Calculations on LaNiBi (P63/mmc, no. 194) with HSE06 yield a compression modulus of 79 GPa.
With PBEsol, we obtain for HgCdSSe (P63mc, no. 186) (on the lattice of HgZnSSe) (remark: without LO-TO splitting) a top zone-centre optical mode of 322 cm^-1.
With r2SCAN+rVV10, we obtain for InGaSSe (C2/m) a lattice parameter along the a axis of 10.72 Å, a unit-cell parameter b of 3.852 Å, a lattice parameter c of 10.00 Å, a theoretical density of 5.033 g cm⁻³, an average distance from each atom to its closest neighbor of 2.504 Å and an interaxial angle β in the conventional cell of 109.2 °.
With PBEsol, we obtain for Tl2ZrF6 (P-3m1, no. 164) (at 7.5 GPa) a static dielectric constant of 16.4.
Calculations on LuTaO4 (P2/c) (+0.8% uniaxial strain along [010]) with PET-MAD-S 1.6 (machine-learned potential) yield an average volume per atom of 11.9 Å^3/atom. Experimentally, unstrained LuTaO4 (P2/c) has a volume of 11.92 Å³/atom (diffraction).
With MACE-MPA-0 (machine-learned potential), we obtain for ZrNiCuAl (F-43m, no. 216) (-0.75% biaxial strain in the (001) plane) an average volume per atom of 14.7 Å^3/atom.
Calculations on Ba5Sb2P2 (Cc) with PBEsol yield a maximum zone-centre phonon frequency ω_max of the modelled cell of 270.3 cm^-1, an E_mix (ref. Ba5P4 and Ba5Sb4, both Cmce) of 30.11 meV/atom and a reciprocal of the direction-averaged inverse hole effective mass of 0.524 mₑ.
With LDA, we obtain for Mo2AsP (Pmn21, no. 31) (remark: doubtful: it includes the strain energy of another functional's geometry) an enthalpy of formation of -0.45 eV per atom.